First-principles data

Crystal, Space group, System, Method, Remark, Result, measured
BeGeN2, P-4m2, -, r2SCAN, -, bulk modulus 215 GPa, -
Tc4MoSi3, #140, -, r2SCAN, -, net moment 0.00 μB/atom, -
BeCu6Se2, #115, -, PBEsol, -, volume 13.9 Å³/atom, -
Cu5ZnO8, I-4m2, -, "Meep, on r²SCAN+U with the gap of HSE06", -, wire-grid extinction ratio at 193 nm 3.8 dB; wire-grid transmittance at 193 nm 21 %, -
K2HfReO6, R-3m, -, r²SCAN+rVV10, -, shear modulus 38 GPa; Young's modulus 102 GPa, -
4H-ZnS, #186, -, HSE06, -, energy of formation -0.97 eV/atom, "ZnS (F-43m): formation enthalpy -205.98 kJ/mol (298 K, more stable of two crystalline forms)"
Mo6Ba4O19, #197, -, r2SCAN, -, shear modulus 48 GPa; Young's modulus 127 GPa, -
BiSn2Li5, #123, -, r²SCAN+rVV10, -, energy of formation -0.44 eV/atom, -
rocksalt PaN, -, -, r2SCAN, -, net moment 0.00 μB/atom, -
Cd2GaF7, Pnma, carriers: electrons, HSE06, -, "least vertical distance from the electrons' band to the next, near its edge, in HSE06, up to 5 eV 1.86 eV", -
As2Se3, R-3, -, r²SCAN+rVV10, -, net moment 0.00 μB/atom, -
PtWO4, Pnma, -, r²SCAN+U, -, volume 17.5 Å³/atom, -
NaSbSe2, #166, (10-14) surface, r2SCAN, -, surface energy 0.19 J/m2, -
Pd3NiFe8, #123, (100) surface, r2SCAN, -, surface energy 2.14 J/m2, -
KMo4O6, P4/mbm, -, r2SCAN, -, least plasma energy over polarisations 1.19 eV; ratio of the second-greatest to the greatest of the three principal plasma energies 0.34; share of sunlight that a flat surface absorbs 66 %; transmittance of daylight through a film 200 nm thick 0.00 %; plasmonic quality −ε1/ε2 at 555 nm 0.00; reflectance at 555 nm 35 %, -
Li5Ag(PO4)2, Pm, -, r2SCAN, -, volume 10.4 Å³/atom, -
Al2MgSiN4, #36, -, r2SCAN, -, volume 10.5 Å³/atom, -
SrCN2, #12, -, G0W0 with the Bethe-Salpeter equation (from r²SCAN), "estimated for the indirect exciton, with the direct one at 5.54 eV", calculated optical gap by G0W0 and the Bethe-Salpeter equation 4.89 eV, -
NbO2, #14, (30-2) surface, r²SCAN+rVV10, -, work function 3.99 eV, -
InPSe2S2, #81, -, r2SCAN, -, electronic permittivity by r2SCAN 5.98, -
GaMgBaNaSe4, #82, -, GLLB-SC, -, calculated band gap in GLLB-SC 4.26 eV, -
InCu3, #59, -, G0W0@r²SCAN, -, lifetime of electrons at 2 eV by G0W0 14.6 fs; inelastic mean free path of electrons at 2 eV by G0W0 17.0 nm; inelastic mean free path of electrons at 5 eV by G0W0 4.5 nm; lifetime of holes at 2 eV by G0W0 20.4 fs; inelastic mean free path of holes at 2 eV by G0W0 5.1 nm, -
Li2Pd2H5, P4/mmm, spin-orbit: if heavy, anisotropic Eliashberg theory in r²SCAN, -, "superconducting temperature by anisotropic Eliashberg theory in r2SCAN, with any correction for spin-orbit coupling 4.8 K", -
GaY4Se3, #139, spin-orbit: if heavy, "phonons alone in r²SCAN, at 300 K", -, "phonon-limited resistivity at 300 K in r2SCAN, with any correction for spin-orbit coupling 45.18 μΩ cm; mean free path of electrons at 300 K in r2SCAN, with any correction for spin-orbit coupling 7.7 nm", -
MoNb2Ti, #216, spin-orbit: if heavy, r²SCAN with the coupling to phonons, -, "Sommerfeld coefficient γ in r2SCAN, with any correction for spin-orbit coupling 35.24 mJ/(mol K²)", -
LiPr2FeO6, P21/c, "double counting: following, bands: pbesol, kelvin: 600, wavelength: 633", PBEsol+DMFT at 600 K with no U on the anions, 4f levels left out, gap of the paramagnet in DMFT's optics 1.3 eV; reflectance at 633 nm by DMFT 26 %; absorption coefficient at 633 nm by DMFT 15.4 per μm; photon energy at which an insulator's absorption reaches 5 per μm by DMFT 1.6 eV; solar absorptance of a 200 nm film by DMFT 59 %, -
CdP2, Cmc21, temperature: 300, Boltzmann equation in r²SCAN+rVV10, -, "mean lattice thermal conductivity in r2SCAN with dispersion forces at 300 K 4.7 W/(m K); lattice thermal conductivity in its worst direction at 300 K by the Boltzmann equation in r2SCAN 4.67 W/(m K); ratio of the best direction's lattice thermal conductivity to the worst's at 300 K by the Boltzmann equation in r2SCAN 1.03; mean width of the phonons, as a share of their frequency, at 300 K by the Boltzmann equation in r2SCAN 1.40 %; share of the lattice thermal conductivity that is tunnelling between modes at 300 K by the Boltzmann equation in r2SCAN 1.00 %", "CdP2 (P43212): thermal conductivity 15 W/(m K) (single crystal, 300 K)"
Nb2LaBaO3N3, #1, -, "r²SCAN with the gap of HSE06, with independent particles", -, highest principal refractive index at 633 nm 2.94, -
BeNH, #31, -, r²SCAN+rVV10, -, energy of formation -0.83 eV/atom, -
SnCoMn, #63, (001) surface, r2SCAN, -, surface energy 1.32 J/m2, -
SrPbDyTaO6, P21/c, -, r2SCAN, -, energy above competing phases 22 meV/atom, -
CdGeSe3, #21, -, r²SCAN+rVV10, -, shear modulus 14 GPa; Young's modulus 38 GPa, -